Computed values

Q: What does r2SCAN+rVV10 give for InPd intermetallic [P6₃/mmc]?
A: The volume is 19.9 Å³/atom.

Task: estimate the PBEsol result for CaZnAuAl intermetallic [Cmc2₁].
Answer: volume 19.3 Å³/atom

Task: estimate the SOGGA result for PbSSeSn [R3m] (+0.8% isotropic strain within the (0001) plane).
Answer: volume 25.7 Å³/atom

Q: What does PET-OMat-S (machine-learned potential) give for In4GaAs2Sb3 [R3m]?
A: The volume is 32.5 Å³/atom.

Q: What does SOGGA give for BeCd2ZnSe4 [R3m]?
A: The volume is 23.5 Å³/atom.

Task: estimate the Stillinger-Weber (force field) result for Zn2Hg2SeS2Te [Pm].
Answer: volume 25.1 Å³/atom

Q: What does SevenNet-0 (machine-learned potential) give for AsRhF6 [R-3]?
A: The volume is 13.8 Å³/atom.

Task: estimate the r²SCAN result for ordered In₀.₅Ga₀.₅P₀.₂₅As₀.₇₅ [R3m].
Answer: volume 24.9 Å³/atom

Task: estimate the PBEsol result for AuAg₃ intermetallic [I4/mmm] (-1% isotropic strain within the (001) plane).
Answer: volume 16.6 Å³/atom

Task: estimate the HSEsol result for TaNb [P21/m].
Answer: volume 17.6 Å³/atom

Q: What does r²SCAN give for AlAsGa₂Sb₂ [Imm2]?
A: The volume is 26.8 Å³/atom.

Task: estimate the vdW-DF-C09 result for I2Br [C2] (+2% uniaxial strain along [010]).
Answer: volume 36.6 Å³/atom

Q: What does r²SCAN give for Sr₂AuP (strontium gold phosphide) [R-3m]?
A: The volume is 31.5 Å³/atom.

Q: What does PBEsol give for HgMg3TeSe3 [Amm2]?
A: The volume is 28.3 Å³/atom.

Task: estimate the HISS+SOC result for ordered W₀.₇₅Mo₀.₂₅N [P-6m2].
Answer: volume 9.9 Å³/atom

Task: estimate the LDA result for LiScAuGa intermetallic [F-43m].
Answer: volume 15.5 Å³/atom

Task: estimate the SevenNet-l3i5 (machine-learned potential) result for Ag₄Co intermetallic [I4/m].
Answer: volume 17.0 Å³/atom

Task: estimate the r²SCAN result for HgTl₂F₂ (mercury thallium fluoride) [I4/mmm].
Answer: volume 25.0 Å³/atom

Task: estimate the r²SCAN result for BaCu₂Se₂ (barium copper selenide) [I4/mmm].
Answer: volume 21.5 Å³/atom
Measurements on it find a volume of 21.52 Å³/atom (diffraction).

Task: estimate the r²SCAN result for FeIrRhGe (iron iridium rhodium germanide) [F-43m] (remark: doubtful).
Answer: volume 13.7 Å³/atom

Task: estimate the r²SCAN result for Pd₃NiZn₂ intermetallic [P4/mmm].
Answer: volume 13.6 Å³/atom

Task: estimate the PET-OMat-S (machine-learned potential) result for W₂MnRu intermetallic [Fm-3m].
Answer: volume 14.5 Å³/atom

Q: What does PBEsol give for Ag₃AuSe₂ (silver gold selenide) [R32]?
A: The volume is 21.3 Å³/atom.
In the lab, Ag3AuSe2 (I4132) shows a volume of 20.52 Å³/atom (diffraction).

Q: What does PBEsol give for Zr₂PtPdGe₂ (zirconium platinum palladium germanide) [P-6m2]?
A: The volume is 16.9 Å³/atom.

Q: What does rVV10 give for ordered Hf₀.₅Zr₀.₅TaSe₄ [C2/m]?
A: The volume is 24.3 Å³/atom.

Q: What does PET-OMAD-S+D3(BJ) (machine-learned potential) give for ordered Zn₀.₄Cd₀.₆S₀.₂Se₀.₈ [Imm2]?
A: The volume is 24.2 Å³/atom.

Q: What does BLYP give for AgAs₂Ga₃S₂ [P-4m2]?
A: The volume is 24.5 Å³/atom.

Task: estimate the PET-MAD-S 1.6 (machine-learned potential) result for C₄Si₃Zr [P-4m2].
Answer: volume 11.7 Å³/atom

Task: estimate the PBEsol result for BaNiZnH₆ (barium nickel zinc hydride) [P-6m2].
Answer: volume 9.9 Å³/atom

Q: What does PBEsol give for NbW4Mo [C2/m]?
A: The volume is 15.9 Å³/atom.

Task: estimate the PBE0 result for zinc-blende CdSe (+1.5% [110] uniaxial strain).
Answer: volume 29.0 Å³/atom
Experimentally, unstrained CdSe (P63mc) has a volume of 28.05 Å³/atom (diffraction).

Task: estimate the AM05 result for Y₂In₂AlN₅ (yttrium indium aluminum nitride) [R-3m].
Answer: volume 12.4 Å³/atom